First-principles data

formula & symmetry & case & experiment & functional & remark & result \\
\hline
ordered W₀.₂₅Mo₀.₇₅S₁.₅Se₀.₅ & Cm & +4.5% biaxial strain in the (100) plane & - & PBE+D3(BJ) & - & calculated direct gap E_g,dir 0.875 eV \\
ordered Mg₀.₅Cd₀.₂₅Zn₀.₂₅O & P4/mmm & -2% uniaxial strain along [110] & - & DFT (PBE) & - & mean ε_trans 0.558 % \\
ordered Ta₀.₅Nb₀.₅As₀.₅P₀.₅ & Imm2 & -1% uniaxial strain along [100] & - & PW91 & - & calculated energy band gap 0.00 eV \\
Sn2GeSiO8 & Pmmm & +1.6% uniaxial strain along [100] & - & DFT (PBE) & - & CBM effective mass 0.19 m_e \\
tetragonal rutile vanadium dioxide & - & - & volume 9.77 Å³/atom (diffraction) & DFT (PBE) & - & V/N 10.1 A^3/atom \\
TaW3Se6Te2 & Pm & - & - & PBE+D3(BJ) & - & formation enthalpy -0.48 eV atom⁻¹ \\
SnReS2Se2 & P3m1 & - & - & PBE+D3(BJ) & - & V/N 20.9 A^3/atom \\
cubic strontium fluoride & - & - & - & DFT (PBE) & - & calculated energy band gap 6.78 eV \\
Al₃PAs₂ & Imm2 & at 1.5 GPa & - & B3LYP & - & calculated direct gap E_g,dir 3.069 eV \\
Rb4PCl & P-6m2 & - & - & PET-MAD-S 1.6 (machine-learned potential) & without LO-TO splitting & top zone-centre optical mode 167 cm⁻¹ \\
In3GaAs3Sb & Amm2 & - & - & DFT (PBEsol) & without LO-TO splitting & top zone-centre optical mode 215 cm⁻¹ \\
CsCl-type RhZr & - & - & - & revPBE & - & formation enthalpy -0.77 eV atom⁻¹ \\
TiV₂NbO₈ & Cmm2 & - & - & LAK & doubtful: it includes the strain energy of another functional's geometry & formation enthalpy -3.02 eV atom⁻¹ \\
CdMn₂GeO₆ & P-3m1 & on the lattice of CdMn2SiO6 & - & DFT (PBEsol) & - & mean nearest-neighbour distance 1.909 Å; mean bond length between the Ge site and its 8 nearest neighbours 2.096 Å \\
YAlN₂ & I4₁/amd & - & - & PET-OMat-S (machine-learned potential) & - & lowest zone-centre optic mode frequency (negative when imaginary) -290.0 cm⁻¹ \\
MoN (molybdenum mononitride) & P6₃/mmc & - & MoN (phase not stated): formation enthalpy -17 kcal/mol & PET-OMAD-S (machine-learned potential) & doubtful: it includes the strain energy of another functional's geometry & formation enthalpy -0.61 eV atom⁻¹ \\
Pb3Ge2Sn & P3m1 & - & - & revPBE+SOC & - & V/N 36.8 A^3/atom \\
PtNiAl2 & P21 & +0.8% biaxial strain in the (010) plane & - & DFT (PBEsol) & doubtful & N(E) within ~0.2 eV of E_F 0.224 states/eV per atom \\
In3PAsSb & Cm & - & - & LAK & - & calculated energy band gap 0.47 eV \\
Ti3Nb3C2N4 & P3m1 & - & - & MACE-MPA-0 (machine-learned potential) & - & G_VRH 138.3 GPa; Young's modulus (Voigt–Reuss–Hill average) 355.8 GPa; stiffness matrix element C11 461.1 GPa; stiffness matrix element C12 186.7 GPa; stiffness matrix element C13 206.3 GPa; stiffness matrix element C33 386.3 GPa \\
ZrPtP₂Cl₂ & Pm & +1% uniaxial strain along [100], other dimensions held & - & PBE+D3(BJ) & - & strain energy per atom 0.704 meV/atom; uniaxial stress (+ tensile, − compressive) 1.205 GPa \\
ordered Ge₀.₂₅Si₀.₇₅O₂ & Cmmm & +1.6% biaxial strain in the (001) plane, other dimensions held & - & DFT (PBEsol) & - & hole eff. mass (directional harmonic avg.) 1.295 m_e; strain energy per atom 6.588 meV/atom; half-trace of the in-plane stress tensor (compression negative) 8.238 GPa \\
CdSn3O4 & P4mm & - & - & MACE-MPA-0 (machine-learned potential) & doubtful: it includes the strain energy of another functional's geometry & formation enthalpy -1.26 eV atom⁻¹ \\
RbScRu2O6 & P4/mmm & - & - & optB86b-vdW & doubtful: it includes the strain energy of another functional's geometry & formation enthalpy -1.67 eV atom⁻¹ \\